Simulation summary

compound & symmetry & system & functional & result & measured \\
\hline
Li$_{3}$Br$_{2}$Cl & P$\bar{3}$m1 & - & r²SCAN & bulk modulus B$_{0}$ 30 GPa & - \\
Fe$_{2}$GeN$_{3}$ & Cmc2$_{1}$ & - & r²SCAN & ρ 5.53 g/cc; energy relative to competing phases 45 meV/atom; cohesive energy E$_{c}$ 4.70 eV atom⁻¹; electronic DOS g(E$_{F}$) 0.28 per eV per atom & - \\
Ag-Cd compound AgCd & Fd$\bar{3}$m & - & r²SCAN & heat of formation -0.03 eV atom⁻¹ & Ag0.5Cd0.5 (alloy, Pm-3m): formation enthalpy = -7.74 kJ/mol (304 K, liquid tin solution calorimetry) \\
GdMgIr4 & F-43m & - & r²SCAN & magnetization M 1.12 Bohr magnetons per atom & - \\
Fe-Sn compound Fe$_{8}$Sn & R$\bar{3}$ & - & r²SCAN & heat of formation 0.02 eV atom⁻¹ & - \\
V4Zn5 & I4/mmm & - & GGA-PBE & G 55 GPa; Young's modulus E 145 GPa & - \\
Sr$_{2}$CO$_{4}$ & Pnma & - & r²SCAN & mean atomic volume 12.0 Å^3/atom & - \\
PrAcI6 & P-6 & - & r2SCAN+rVV10 & ρ 5.80 g/cc; energy relative to competing phases 20 meV/atom & - \\
Mn$_{2}$Nb(CN)$_{8}$ & P422 & - & r²SCAN & mean atomic volume 21.7 Å^3/atom & - \\
Ni(NH3)2Br2 & Imm2 & - & r2SCAN+rVV10 & heat of formation -0.51 eV atom⁻¹ & - \\
W2Be10C7 & R-3m & - & r2SCAN+rVV10 & ρ 6.41 g/cc; cohesive energy E$_{c}$ 6.01 eV atom⁻¹; electronic DOS g(E$_{F}$) 0.042 per eV per atom & - \\
Hg$_{2}$BrCl & P2$_{1}$3 & - & HSE & calculated bandgap energy 3.34 eV & - \\
cobalt chromium bromide Co$_{2}$CrBr$_{6}$ & Pnnm & - & r2SCAN+U+rVV10 & mean atomic volume 24.8 Å^3/atom & - \\
SrNiSi & P63/mmc & - & r²SCAN & ρ 4.49 g/cc; cohesive energy E$_{c}$ 4.13 eV atom⁻¹; electronic DOS g(E$_{F}$) 1.00 per eV per atom & - \\
lutetium tantalum oxide LuTaO$_{4}$ & P2$_{1}$ & - & r²SCAN & mean atomic volume 11.2 Å^3/atom & LuTaO4 (P2/c): volume = 11.92 Å³/atom (diffraction) \\
lanthanum manganese germanide LaMnGe$_{3}$ & P6$_{3}$/mmc & double counting: fixed, kelvin: 600 & PBEsol+DMFT at 600 K with a fixed double counting, paramagnetic & E$_{g}$ (DMFT, paramagnetic) 0.0 eV; long-lived local magnetic moment (DMFT) 2.7 μB; instantaneous local moment from dynamical mean-field theory 3.08 μB & - \\